DFT results

- AuSb in P6$_3$/mmc: r2SCAN+rVV10 magnetic moment 0.0 μB per atom
- SnMg$_3$Cs$_2$P$_4$ in Cm: r2SCAN+rVV10 shear modulus 24 GPa, elastic modulus (E) 60 GPa
- Al$_3$Co$_7$ in P4/mmm: DFT (r2SCAN) shear modulus 121 GPa, elastic modulus (E) 299 GPa
- ScAlO3 perovskite in Pnma: Meep, on r2SCAN with the gap of HSE06 193 nm extinction ratio as a wire-grid polarizer 0.4 dB, wire-grid polarizer transmittance at 193 nm 95 %
- O'3-sodium nickel oxide in C2/m, double counting: following, kelvin: 600: r2SCAN+DMFT at 600 K, paramagnetic maximum persistent local magnetic moment along one axis in the paramagnetic state (DMFT) 0.98 μB, maximum instantaneous local moment along a single axis (DMFT) 1.31 μB
- TlMoO$_6$P in Fddd: HSE06 with spin-orbit coupling where it matters, at 300 K electron density-of-states effective mass (HSE06) 3.61 m_0
- Sr2AuN in Cmcm, (010) surface: DFT (r2SCAN) work function Φ 3.7 eV
- (011) AlZr$_3$C surface in Cmcm: DFT (r2SCAN) work function Φ 3.6 eV
- SbSiTe3 in R-3: DFT (PBEsol) bulk modulus 23 GPa
- Zr2NiAl3 in R-3m: r2SCAN, intrinsic part, bands filled at 300 K (remark: without its moments) σ$_{SH}$ (r2SCAN, spin ∥ spin current) 112 ħ/e S/cm, intrinsic spin Hall conductivity calculated with r²SCAN 15 ħ/e S/cm
- Ir$_4$Y$_5$Si$_{10}$ in P4/mbm: DFT (r2SCAN) E$_{form}$ -0.9 eV/atom
- sodium ferrate(IV) in P$\bar{1}$: r2SCAN+U largest site-resolved magnetic moment 3.06 μB, μ$_{0M}$ 0.00 T, energy gain of the FM state over the most stable alternative spin configuration -4 meV per magnetic atom [measured: ordered moment = 3.36 μB (for Fe, 2 K, neutron powder diffraction)]